DFT results

Calculations on intermetallic Ta3Co2 [I4/mmm, No. 139] with EAM (force field) (remark: without LO-TO splitting) yield a highest Γ-point phonon frequency of 216 cm^-1. Calculations on intermetallic Fe6CoMn2Ni3 [P4mm, No. 99] with r²SCAN yield a net spin moment of 2.1 μB/atom. With HSE06, we obtain for ordered Ba0.5Sr0.5HgSb [P-3m1, No. 164] a calculated energy gap of 0.0 eV. Calculations on Ti3Sn2N5 [C2/m] with optPBE-vdW yield a calculated energy gap of 0.0 eV. With PBEsol, we obtain for AsCaGa2O7P [R3, No. 146] a volume per atom of 15 Å^3/atom. With mTASK, we obtain for Al2As2Ga3InSb4 [P1, No. 1] (P1 configuration, 50% heteroatomic pairs) a calculated energy gap of 1.2 eV. With PET-OMat-S (machine-learned potential), we obtain for TaMoCo5Pt [P1] a Voigt–Reuss–Hill shear modulus of 118.5 GPa, an aggregate Young's modulus Y (VRH) of 304.0 GPa, an ω_max(Γ) of the simulation cell of 281.0 cm^-1, an energy relative to the ordered Amm2 structure of 0.212 meV/atom, a VRH Poisson's ratio of 0.282 and a longitudinal sound speed in the polycrystalline material of 5.533 km/s. Calculations on C10H4Cl4N2O2 [C2/c, No. 15] (6 GPa) with rVV10 yield a volume per atom of 11 Å^3/atom. When C10H4Cl4N2O2 (C2/c) at ambient pressure is measured, the volume is 13.57 Å³/atom (173 K, diffraction).